Formula & Space group & System & Functional & Remark & Result & expt. \\
\hline
rock-salt GeS & - & pressure: 2 GPa & DFT (LDA) & doubtful & elastic constant C12 9.38 GPa; Poisson's ratio (Hill average) 0.214 & - \\
Sr$_{3}$Ge$_{2}$O$_{7}$ & I4/mmm & uniaxially strained by +3% along [110], zero transverse strain & TPSS & - & calculated band gap 1.53 eV & - \\
V$_{5}$Mo$_{3}$ & P4/mmm & uniaxially strained by -1.2% along [001] & DFT-r2SCAN & - & volume 14.0 Å³ per atom & - \\
Ta5Sn3 & I4/mcm & - & PET-MAD-S 1.6 (machine-learned potential) & - & elastic constant C44 42.31 GPa; Poisson's ratio (Hill average) 0.303; longitudinal speed of sound in a polycrystal 4.362 km/s; transverse speed of sound in a polycrystal 2.320 km/s; elastic Debye temperature 288.7 K & - \\
Cu2ZnGa2S5 & Cm & -1.2% biaxial strain in the (010) plane & DFT-r2SCAN & - & calculated band gap 0.87 eV & - \\
YTaO4 & P-4m2 & - & HSE06@PBE & - & calculated band gap 4.39 eV & YTaO4 (phase not stated): optical gap 5.2 eV (luminescence excitation spectrum) \\
NbAu$_{2}$ & P6/mmm & (11$\bar{2}$0) in-plane biaxial strain of -4.5% & vdW-DF3-opt2 & - & density of states within about 0.2 eV of the Fermi level 0.326 states/eV per atom & - \\
Sc$_{3}$AuIn$_{2}$ & P4/mmm & - & DFT-PBEsol & without LO-TO splitting & highest zone-center phonon frequency 219 cm⁻¹ & - \\
In$_{6}$S$_{7}$ & P2$_{1}$/m & (010) in-plane biaxial strain of -2.25% & DFT-r2SCAN & - & calculated band gap 0.25 eV & unstrained In6S7 (P21/m): band gap 0.93 eV (optical band-edge spectroscopy) \\
Y$_{3}$Pd$_{2}$Cd & P4/mmm & - & SevenNet-0 (machine-learned potential) & - & lowest optical phonon at the zone centre (negative if imaginary) 43.99 cm⁻¹ & - \\
B2 FeRh & Pm$\bar{3}$m & - & DFT (LDA) & - & volume 12.6 Å³ per atom & volume 13.41 Å³/atom (diffraction) \\
CoIn4Ni8 & C2/m & - & PBEsol+DMFT & - & largest lasting moment of a d shell in the paramagnet 1.274 μB; largest instantaneous moment of a d shell 1.704 μB; mass enhancement of the quasiparticles 2.459 & - \\
HfNbN & P4/nmm & - & DFT-PBEsol & - & density of states within about 0.2 eV of the Fermi level 0.482 states/eV per atom; shear modulus (Hill average) 112.3 GPa; Young's modulus (Hill average) 288.7 GPa; elastic constant C11 341.0 GPa; elastic constant C12 166.8 GPa; elastic constant C13 146.5 GPa & - \\
PbCdTe$_{2}$ & R3m & - & MS2 & - & mean electron effective mass 0.44 electron masses & - \\
Bi$_{2}$Se$_{3}$ & P$\bar{3}$m1 & - & RPA@r2SCAN & - & formation energy -0.40 eV per atom & Bi2Se3 (R-3m): formation enthalpy -140.2 kJ/mol (298 K) \\
NbMo$_{3}$Se$_{7}$Te & P3m1 & - & GFN1-xTB (tight binding) & - & calculated band gap 0.00 eV & - \\
MgCd3Se3Te & P3m1 & - & DFT-PBEsol & - & shear modulus (Hill average) 14.16 GPa; Young's modulus (Hill average) 38.64 GPa; elastic constant C11 67.82 GPa; elastic constant C12 40.07 GPa; elastic constant C13 34.18 GPa & - \\
Cu2In & C2/m & - & AM05 & - & formation energy 0.07 eV per atom & Cu2In (η, P63/mmc): formation enthalpy -24 kJ/mol \\
CH$_{3}$I & P2$_{1}$/c & - & PBEsol+D3(BJ) & - & volume 14.3 Å³ per atom & - \\
MnAu5 & Pmmn & +2.4% biaxial strain in the (100) plane & DFT-r2SCAN & - & net magnetic moment 0.74 μB per atom & - \\
Ti2RuNi2Si5 & P4mm & - & HSEsol & - & density of states within about 0.4 eV of the Fermi level 0.307 states/eV per atom & - \\
beta-acetonitrile (C2H3N) & Cmc21 & +4.5% uniaxial strain along [010] & rVV10 & - & volume 9.7 Å³ per atom & unstrained C2H3N (Cmc21): volume 10.74 Å³/atom (206 K, diffraction) \\
BaVMnP$_{2}$ & I$\bar{4}$m2 & (001) in-plane biaxial strain of -0.75% & DFT-r2SCAN & doubtful & density of states within about 0.2 eV of the Fermi level 0.383 states/eV per atom; spin polarisation near the Fermi level -39.45 %; largest spin moment on one atom 3.046 μB & - \\
Rh4NiAg5 & P3m1 & - & PET-OMat-S (machine-learned potential) & - & shear modulus (Hill average) 49.71 GPa; Young's modulus (Hill average) 133.3 GPa; elastic constant C11 238.8 GPa; elastic constant C12 116.3 GPa; elastic constant C13 82.31 GPa; elastic constant C33 221.8 GPa & - \\